Calculated properties

1. rubidium potassium calcium chloride (Rb3KCaCl6) [R-3c]: DFT-HSE06 computed direct gap Eg^dir 6.57 eV, computed energy gap including spin-orbit interaction 6.52 eV
2. Rb4AuOBr [I4mm]: r2SCAN+rVV10 computed direct gap Eg^dir 0.76 eV, computed energy gap including spin-orbit interaction 0.60 eV
3. AuSiAs [C2]: DFT-HSE06 computed direct gap Eg^dir 1.15 eV, computed energy gap including spin-orbit interaction 0.78 eV, computed SOC-corrected minimum direct gap 1.10 eV
4. potassium thallium zinc fluoride (KTlZnF6) [P-31c]: DFT-r2SCAN computed direct gap Eg^dir 3.53 eV, computed energy gap including spin-orbit interaction 3.49 eV
5. AlAs3S5Cl4 [P21/m]: DFT-HSE06 computed direct gap Eg^dir 3.15 eV, computed energy gap including spin-orbit interaction 3.12 eV
6. Sc2O2IBr [C2/m]: r2SCAN+rVV10 computed direct gap Eg^dir 3.10 eV, computed energy gap including spin-orbit interaction 2.79 eV
7. GeSi7 [P-43m]: DFT-HSE06 computed direct gap Eg^dir 0.97 eV, computed energy gap including spin-orbit interaction 0.95 eV
8. LaUCl6 [P-6]: DFT-HSE06 computed direct gap Eg^dir 3.10 eV
9. MgAgAs-type HoAuSn: GW (G0W0@HSE06) (remark: 4f levels left out) computed direct gap Eg^dir 1.42 eV, Z_VBM 0.79, Z_CBM 0.79
10. Y(OH)2I [P21/m]: DFT-HSE06 computed direct gap Eg^dir 3.61 eV, computed energy gap including spin-orbit interaction 3.39 eV, computed SOC-corrected minimum direct gap 3.39 eV
11. barium bismuth arsenide (Ba3BiAs) [Cmmm]: DFT-HSE06 computed direct gap Eg^dir 0.12 eV, computed energy gap including spin-orbit interaction 0.00 eV
12. sodium beryllium nitride (NaBeN) [Cmce]: DFT-r2SCAN computed direct gap Eg^dir 1.78 eV
13. sodium silver indium chloride (NaAg2InCl6) [R3]: DFT-HSE06 computed direct gap Eg^dir 3.47 eV, computed energy gap including spin-orbit interaction 3.41 eV
14. Ca3PtP2 [Pnma]: DFT-r2SCAN computed direct gap Eg^dir 0.16 eV, computed energy gap including spin-orbit interaction 0.16 eV
15. lanthanum vanadium fluoride (LaVF6) [Fm-3m]: DFT-HSE06 computed direct gap Eg^dir 3.73 eV
16. tetragonal yttrium oxychloride: DFT-HSE06 computed direct gap Eg^dir 6.49 eV, computed energy gap including spin-orbit interaction 6.45 eV
17. CuC10N2H8I2Cl2 [P-1]: DFT-HSE06 computed direct gap Eg^dir 3.08 eV, computed energy gap including spin-orbit interaction 3.06 eV
18. LuTaO4 (lutetium tantalate) [I41/a]: GW (G0W0@r2SCAN) computed direct gap Eg^dir 6.77 eV, Z_VBM 0.78, Z_CBM 0.81, computed energy gap including spin-orbit interaction 6.61 eV, computed SOC-corrected minimum direct gap 6.72 eV
19. TlNpO2(CO3) [P63/mmc]: r2SCAN+U computed direct gap Eg^dir 2.64 eV, computed energy gap including spin-orbit interaction 2.46 eV
20. CsBaAsS4 [Pnma]: r2SCAN+rVV10 computed direct gap Eg^dir 1.98 eV; vs observed: smallest direct gap = 2.97 eV (orthorhombic, TlEuPS4 type, powder, 300 K, UV-vis diffuse reflectance)
21. PbWO4I [C2/m]: r2SCAN+rVV10 computed direct gap Eg^dir 1.47 eV, computed energy gap including spin-orbit interaction 1.16 eV
22. GdCuW2O8 [P-1]: DFT-HSE06 computed direct gap Eg^dir 2.79 eV, computed energy gap including spin-orbit interaction 2.69 eV
23. CuZn2SeO6 [C2/c]: DFT-HSE06 computed direct gap Eg^dir 2.78 eV
24. Cd2Sn2Sb3P [C2]: GW (G0W0@HSE06) computed direct gap Eg^dir 0.36 eV, Z_VBM 0.74, Z_CBM 0.76
25. Li2AgAuI4 [I-42m]: DFT-HSE06 computed direct gap Eg^dir 2.95 eV, computed energy gap including spin-orbit interaction 2.70 eV, computed SOC-corrected minimum direct gap 2.70 eV
26. K3Ce2PuSe6 [C2/m]: DFT-HSE06 computed direct gap Eg^dir 2.83 eV
27. YBi2O4Br [P4/mmm]: DFT-HSE06 computed direct gap Eg^dir 2.86 eV, computed energy gap including spin-orbit interaction 2.06 eV, computed SOC-corrected minimum direct gap 2.65 eV
28. nickel rhodium fluoride (NiRhF6) [R-3]: DFT-HSE06 computed direct gap Eg^dir 2.23 eV
29. calcium rhodium fluoride (CaRhF6) [R-3]: DFT-HSE06 computed direct gap Eg^dir 2.36 eV
30. C7H6BrCl [Pna21]: DFT-HSE06 computed direct gap Eg^dir 4.56 eV, computed energy gap including spin-orbit interaction 4.50 eV
31. rubidium cerium praseodymium selenide (Rb3CePr2Se6) [C2/m]: r2SCAN+rVV10 (remark: 4f levels left out) computed direct gap Eg^dir 0.87 eV
32. ScHBrCl [P-6m2]: DFT-HSE06 computed direct gap Eg^dir 3.67 eV, computed energy gap including spin-orbit interaction 3.63 eV